Gd2In (P63/mmc): calculated and measured properties

Lattice constant a: calculated: PBEsol 5.357 Å | lab: 5.413 Å (powder)
Volume: calculated: SevenNet-l3i5 (machine-learned potential) 29.31 Å³/atom; r2SCAN+rVV10 28.35 Å³/atom; PBEsol 27.61 Å³/atom; HSE06 29.25 Å³/atom; PBE 29.21 Å³/atom; PET-OMat-S (machine-learned potential) 29.05 Å³/atom; r²SCAN 28.86 Å³/atom; MACE-MPA-0 (machine-learned potential) 28.94 Å³/atom | lab: 28.57 Å³/atom (diffraction)
Lattice constant c: calculated: PBEsol 6.664 Å | lab: 6.756 Å (powder)